DFT results

We ran PBEsol on δ-TiH2 (Fm-3m) (at 2 GPa) and found that its V/N is 6.9 Å³/atom. Experiment gives TiH2 (Fm-3m) at ambient pressure a volume of 7.25 Å³/atom (diffraction).
When Pb₃La (Pm3̄m) is calculated with PBEsol, the B_0 is 55 GPa.
When NbZn2 (Fd-3m) (on the lattice of ZrZn2) is calculated with PBEsol, the average DOS within approximately ±0.2 eV of the Fermi level is 0.463 states/eV per atom, the polarization-averaged intraband plasma energy is 3.521 eV and the directionally averaged resistivity–mean free path product is 17.26 10⁻¹⁶ Ω m².
We ran LDA on TaTl₃O₄ (I4̄3m) and found that its reciprocal of the direction-averaged inverse hole effective mass is 1.426 m_e.
We ran PBEsol on AlGa₃N₄ (P3m1) and found that its lowest zone-centre optic mode frequency (negative when imaginary) is 107.2 cm⁻¹, its κ_l,avg (300 K) is 152.2 W/(m K), its in-plane (⊥ c) lattice thermal conductivity at 300 K is 173.8 W/(m K), its c-axis lattice thermal conductivity at 300 K is 108.8 W/(m K) and its isotopically pure lattice thermal conductivity κ_pure at 300 K, averaged over x, y and z is 167.5 W/(m K).
When potassium fluoride (KF) (Fm3̄m) (biaxially strained by +3% in the (001) plane, cell otherwise fixed) is calculated with PBEsol, the theoretical E_g is 5.81 eV. Experiment gives unstrained KF (NaCl structure, Fm-3m) a band gap of 11.0 eV (approximate value).
When α-germanium telluride (biaxially strained by +1.6% in the (0001) plane, cell otherwise fixed) is calculated with SCAN (remark: doubtful), the reciprocal of the direction-averaged inverse hole effective mass is 0.081 m_e. In experiments on GeTe (R3m), the hole mass is 0.3 m_e (2e+20 carriers per cm³, density-of-states).
We ran PBE0 on zinc blende boron phosphide (F4̄3m) (ε_biax = +1.2% in the (001) plane) and found that its theoretical minimum direct energy gap is 4.854 eV. In the lab, BP (F-43m) shows a smallest direct gap of 4.25 eV (film, photo- and electroreflectance).